crystal, symmetry, case, method, cell volume per atom [A^3/atom], expt.
ZrNi2P2, P-3m1, -, DFT-r2SCAN, 14.3, -
cubic Hg₃Te₂F₂, I2₁3, -, vdW-DF-cx, 24.2, -
tetragonal SiO₂, I4̄2d, -, PET-OMAD-S+D3(BJ) (machine-learned potential), 14.4, SiO2 (P3121): volume = 12.58 Å³/atom (diffraction)
LuScBiTe, P1, -, DFT-HSE06, 27.4, -
tetragonal Mg₃Pt₂Au, P4/mmm, -, MS0, 15.8, -
triclinic In₂P₂S₂Te₅Se, P1, -0.5% uniaxial strain along [010], PET-OMAD-S (machine-learned potential), 30.0, -
rhombohedral MgHg₃S₂Te₂, R3m, -, DFT-r2SCAN, 30.2, -
rhombohedral Ba₂La₄SO₇, R3m, +4.5% biaxial strain in the (0001) plane, DFT-HSE06, 22.8, -
orthorhombic TaTiMn, Imma, -, DFT-r2SCAN, 14.9, -
monoclinic InAl₃As₄, Cm, -, DFT-r2SCAN, 24.1, -
tetragonal ScZrBi, P4/nmm, -, HSEsol, 23.6, -
trigonal V₆N₂O, P3̄1m, -, DFT-PBEsol, 10.3, -
tetragonal RuCoNiAl₃, P4mm, +2% biaxial strain in the (110) plane, DFT-PBEsol, 12.5, -
YTiSe, P4/nmm, -, DFT-HSE06, 22.5, -
epsilon-Ti₂N, -, -, DFT-r2SCAN, 12.3, volume = 12.37 Å³/atom (diffraction)
orthorhombic SrCuO₂, Cmmm, -, DFT-r2SCAN, 13.2, -